Computed values

r²SCAN run on Na₂Pt₂Ge (No. 71) finished: modulus of elasticity in shear = 30 GPa, elastic modulus = 78 GPa
HSE run on GeSbSe (No. 12) finished: computed smallest direct band-gap energy Eg,dir = 1.13 eV
B3LYP run on Ca2TiO4 (I4/mmm) finished: electronic dielectric constant = 4.30, lowest Γ-point optical vibrational wavenumber = -50 1/cm, maximum phonon frequency ω_max at Γ (with NAC) = 800 1/cm
HSEsol run on RbLiMg₅Zn₂Te₈ (No. 8) finished: volume = 37.6 A^3/atom
r²SCAN run on ZnSc₉N₁₀ (No. 160) finished: E_form = -1.89 eV atom⁻¹
r²SCAN run on LaInN₂ (No. 166), temperature: 300 finished: κL along c at 300 K (r2SCAN-BTE) = 4.12 W/(m·K)
r²SCAN run on K₃NaTa₄O₁₂ (No. 229) finished: E_form = -2.91 eV atom⁻¹
HSE run on wurtzite GaP finished: E_form = -0.51 eV atom⁻¹; vs experiment: GaP (cubic, F-43m): formation enthalpy = -102 kJ/mol, or -0.529 eV/atom
r2SCAN+rVV10 run on ZnGa₂SiSb₄ (No. 82) finished: volume = 27.8 A^3/atom
r²SCAN run on HfB₂O₅ (No. 1) finished: bulk modulus = 185 GPa; vs experiment: HfB2O5 (P21/c): bulk modulus = 223 GPa (single crystal, synchrotron single-crystal X-ray diffraction in a diamond anvil cell)
r2SCAN+rVV10 run on RbK2InBi2 (Ibam) finished: magnetic moment per atom = 0.00 μ_B/atom
AMSET without the carriers' screening of phonons (r2SCAN's bands fitted to HSE06's, without spin-orbit coupling) run on RuP4 (P41212), temperature: 600, bands: hse06, carriers: holes, doping: 19 finished: p-type carrier mobility at 600 K computed with AMSET = 52 cm² V⁻¹ s⁻¹, AMSET hole mobility along the second-best axis at 600 K = 51 cm² V⁻¹ s⁻¹, fraction of hole scattering due to polar phonons in the pure crystal at 600 K = 90 %, Fröhlich scattering rate for holes in the pristine material at 600 K = 37.1 per ps, hole mobility at p = 10¹⁹ cm⁻³ and 600 K (AMSET) = 41 cm² V⁻¹ s⁻¹, hole conductivity σp from AMSET (10¹⁹ holes/cm³, 600 K) = 66 S/cm
r2SCAN+rVV10 run on Mg2CdZn2Se5 (Imm2) finished: volume = 25.0 A^3/atom
r²SCAN run on (20-1)-oriented Sc₃Hf₄N₈ surface (No. 12) finished: E_surf = 1.43 J/m²
rev-vdW-DF2 run on InAsS₃ (No. 36) finished: density = 4.33 g/cc, energy relative to competing phases = 10 meV atom⁻¹
r2SCAN's bands fitted to HSE06's (with spin-orbit coupling) run on CdSbAs (No. 24), temperature: 600, bands: hse06, carriers: holes, doping: 19 finished: input bandgap (HSE06+SOC) = 0.47 eV